Computed values

According to vdW-DF3-opt2, a thin film exposing the (100) face of palladium(IV) fluoride (thickness ~12 Å, Br replacing the outermost F atoms) has an ionization potential of 7.58 eV.
According to DFT-LDA, the Cu₂SiSe₃(010) surface [Imm2] (11.5 Å slab) has a density of states within about 0.2 eV of the Fermi level of 0.083 states/eV per atom.
At the PBEsol+DMFT level, Ruddlesden-Popper Mn₂Sr₃O₇ (remark: not the ground state) shows a largest lasting moment of a d shell in the paramagnet of 2.933 μB and a largest instantaneous moment of a d shell of 3.139 μB.
At the DFT (PBEsol) level, BaGaP2O8 [P-3] shows a density of states within about 0.4 eV of the Fermi level of 0.663 states/eV per atom.
According to r2SCAN meta-GGA, the CdTlSbCl₆(112̄0) surface [P312] (13.7 Å slab) has a mean distance to the nearest neighbour of 2.572 Å, a distance between the film's outermost nuclei of 12.51 Å and a shortest distance between two atoms of 2.407 Å.
In the lab, SnS (orthorhombic (GeS-type, Pnma)) shows an ionisation energy of 4.87 eV ((100) face, XPS secondary cut-off). According to MS0, the (100) surface of SnS [I4/m] (5.5 Å film) has an ionization potential of 5.06 eV.
According to DFT (PBEsol), v_Na⁰ in sodium hydroselenide [Ama2] (24-atom supercell, referenced to the pure elements) has a formation energy of 3.34 eV.
At the PBEsol+DMFT level, CrRbCl₃ [C2/c] (remark: not the ground state) shows a largest lasting moment of a d shell in the paramagnet of 3.950 μB and a largest instantaneous moment of a d shell of 4.001 μB.